First-principles data

InAl<sub>2</sub>N<sub>3</sub> [Cmc2<sub>1</sub>], (110) facet, 4.9 Å film by PBE => conduction band minimum below the vacuum level 4.0 eV
InFe<sub>3</sub>O<sub>6</sub> [R3], mercury replacing indium, 1 in 4 by optB88-vdW (remark: doubtful: the moment doesn't fit the electron count, so bands are partly filled on this k-mesh) => M<sub>tot</sub> per cell 16.73 μB, maximum local spin moment 3.734 μB
TaSnS2Se2 [Pm], Cl substituting for Se (next to 2 Sn and 1 Ta), 1 in 8 by LDA => DOS near E<sub>F</sub> (about ±0.4 eV) 0.306 states/eV per atom
ilmenite (TiFeO<sub>3</sub>), nickel replacing iron, 1 in 8 by PBEsol (remark: doubtful) => DOS near E<sub>F</sub> (about ±0.4 eV) 0.381 states/eV per atom, spin polarization ratio near the Fermi energy -99.59 %, M<sub>tot</sub> per cell 30 μB
In<sub>4</sub>TeSe<sub>2</sub>S [P3m1], neutral selenium-on-tellurium antisite (site 2 of 2), 48-atom cell, from the pure elements by r²SCAN+D4 => defect formation enthalpy ΔH<sub>f</sub> -0.6 eV
ordered Hf<sub>0.25</sub>Ti<sub>0.75</sub>Si [Pm] by r²SCAN+rVV10 => DOS near E<sub>F</sub> (about ±0.4 eV) 0.337 states/eV per atom
Zn<sub>4</sub>SSe<sub>2</sub>Te [P3m1], (11-20) facet, 6.1 Å film by PBEsol (remark: doubtful: it includes the strain energy of another functional's geometry) => surface energy 0.4 J/m²
HfCoNiSi2 [C2/m], (010) surface, 3.7 Å film by r²SCAN (remark: doubtful) => DOS near E<sub>F</sub> (about ±0.2 eV) 0.698 states/eV per atom
2H-WSe2 [P63/mmc], neutral Se vacancy, 24-atom cell by rev-vdW-DF2 => mean radial displacement of the defect's first coordination shell (positive outward) -0.081 Å, largest displacement magnitude among host-lattice atoms 0.100 Å
HfZrCSi [Pmc21] by PBE => calculated VBM–CBM gap 0.0 eV
NaLi<sub>3</sub>ScNbN<sub>4</sub> [Pm] by PET-OMat-S (machine-learned potential) => cell volume per atom 11 A^3/atom
ordered WSe<sub>1.75</sub>Te<sub>0.25</sub> [P3m1], neutral vacant selenium site (site 5 of 7), 36-atom cell by PBE+D3(BJ) => mean radial displacement of the defect's first coordination shell (positive outward) -0.117 Å, largest displacement magnitude among host-lattice atoms 0.134 Å
WTiSe2Te2 [P-6m2], I substituting for Te, 1 in 8 by rev-vdW-DF2 => lattice parameter a 3.503 Å, unit-cell edge length c 13.22 Å, average distance from the impurity site to the 3 nearest atoms 2.750 Å, change in average atomic volume -0.124 %
Hf4Ni4Si3Ge [P-43m], neutral Ni-on-Hf antisite (site 1 of 2), 24-atom cell, from the pure elements by SevenNet-0 (machine-learned potential) => defect formation enthalpy ΔH<sub>f</sub> 2.7 eV
GeSb<sub>2</sub>Te<sub>4</sub> [R-3m], (10-11) facet, 7.3 Å film by PBEsol => work function 4.6 eV
ordered Cd<sub>0.5</sub>Zn<sub>0.5</sub>Te [Cm], (010) facet, 11.1 Å film by MACE-MPA-0+D3(BJ) (machine-learned potential) => surface energy 0.4 J/m²
Cd<sub>3</sub>SeS<sub>2</sub> [Cmc2<sub>1</sub>], (110) facet, 12.6 Å film by PBEsol => conduction band minimum below the vacuum level 4.4 eV
TiVGeSi<sub>3</sub> [C2], (100) facet, 8.3 Å film by PBE => average nearest-neighbor distance 2.489 Å, slab thickness between the outermost nuclei 6.530 Å, minimum distance between any two atoms 2.434 Å
L12 Fe<sub>3</sub>Ge, (111) facet, 6.2 Å film by PBEsol => work function 4.8 eV
SnPtS<sub>4</sub>, free-standing 2D crystal by WC (remark: doubtful: it includes the strain energy of another functional's geometry) => formation energy per atom -0.5 eV/atom
Sn9Si7 [Cm] by LDA => incompressibility 63 GPa
ordered In<sub>0.25</sub>Ga<sub>0.75</sub>Se [P2<sub>1</sub>/m], free-standing 2D crystal, 2 layers by r²SCAN+D3(BJ) => average nearest-neighbor distance 2.473 Å, geometric thickness (center to center of the outermost atoms) 13.25 Å, average layer spacing d<sub>avg</sub> 8.143 Å
HfC [I4/mmm], oxygen replacing carbon, under +1% of biaxial strain in the (001) plane, 1 in 16 by PBE => DOS near E<sub>F</sub> (about ±0.4 eV) 0.157 states/eV per atom
SnSSe [P3m1], neutral fluorine at an interstitial site, 24-atom cell by optB88-vdW => calculated maximum gap around the Fermi energy 0.439 eV, calculated energy separation between the highest filled and lowest empty states 0.000 eV; vs measured: SnSSe (alloy, P-3m1): band gap 1.59 eV (nanostructure, diffuse reflectance)